Formula  Space group  Case  Theory  Volume [Å³/atom]  expt.
tetragonal NbHfCN  P4/mmm  -  DFT (r2SCAN)  11.5  -
tetragonal PtS  -  ε_[001] = +0.5%, uniaxial  optB88-vdW  19.1  unstrained PtS (P42/mmc): volume 18.36 Å³/atom (diffraction)